Simulation summary

LuLi₅F₈ (I4̄m2) by optB88-vdW => calculated minimum direct band gap 7.668 eV
Ca4H6BrCl (C2/m), -0.75% biaxial strain in the (010) plane by SevenNet-0 (machine-learned potential) => strain energy per atom 0.353 meV atom⁻¹, average in-plane stress (σ_xx + σ_yy)/2 (tensile > 0) -0.522 GPa
Nb₂IrPd (P4/mmm) by DFT-PBEsol => elastic constant C13 166.6 GPa, elastic constant C33 399.4 GPa, elastic constant C44 132.2 GPa, polarization-averaged intraband plasma energy 6.554 eV, unscreened plasma energy in the basal plane 6.956 eV, c-axis Drude plasma frequency 5.663 eV
Rb2TeBr4 (I4/mmm), on the lattice of Rb2SeBr4 by DFT-r2SCAN => lowest zone-center optical phonon frequency (negative if imaginary) 23.80 cm⁻¹
Ni5Al3 (Cmmm), -1% biaxial strain in the (100) plane by DFT-r2SCAN => unit cell dimension a 6.676 Å, cell parameter along the b axis 7.317 Å, cell length c 3.688 Å, crystal density 6.902 g/cc, mean nearest-neighbour (NN) spacing 2.429 Å, smallest first-neighbour distance of nickel 2.377 Å [experiment: unstrained Ni5Al3 (Cmmm): density = 6.7 g/cm³]
KClF₂ (C2/m) by DFT-PBEsol => static ε_r 6
La₂ZnPtO₆ (R3̄) by r²SCAN+rVV10 => conduction-band effective mass 1.21 m₀
Nb3RuMo4 (P4/mmm) by r²SCAN+SOC => electronic DOS in a window of about ±0.2 eV centered on the Fermi energy 0.905 states/eV per atom
BaPbLu₄O₈ (Amm2), +3% biaxial strain in the (001) plane by DD-PBE0+SOC => calculated band-gap energy 4.4 eV
Ga₂AlNAs₂ (Cm) by DFT-HSE06 (remark: doubtful) => calculated band-gap energy 0.2 eV
BaSiN₂ (I4̄2d) by TPSS => average volume per atom 14 Å^3/atom [experiment: BaSiN2 (Cmce): volume = 15.09 Å³/atom (150 K, diffraction)]
ZnV₂O₆ (C2), +5.4% shear strain between [010] and [001] by DFT-PBEsol (remark: doubtful) => longest center-to-vertex distance in the Zn coordination polyhedron 1.960 Å
HfV₃Si₂C₆ (P3m1) by MACE-MPA-0 (machine-learned potential) => ΔE_f 0.0 eV/atom
Ag2CdVTe4 (I-42m), -1.5% uniaxial strain along [001] by DFT (LDA) => electronic DOS in a window of about ±0.2 eV centered on the Fermi energy 0.412 states/eV per atom, near-E_F spin polarization 96.89 %, largest atomic spin magnetic moment 1.151 μ_B
hafnon (HfSiO₄), -2% uniaxial strain along [110] by RS-DDH+SOC => calculated band-gap energy 8.2 eV [experiment: unstrained HfSiO4 (amorphous): band gap = 6.0 eV]
Mg₆Hf₂ZrIn₃ (C2/m), at 6 GPa by DFT-PBEsol => lowest zone-center optical phonon frequency (negative if imaginary) 82.20 cm⁻¹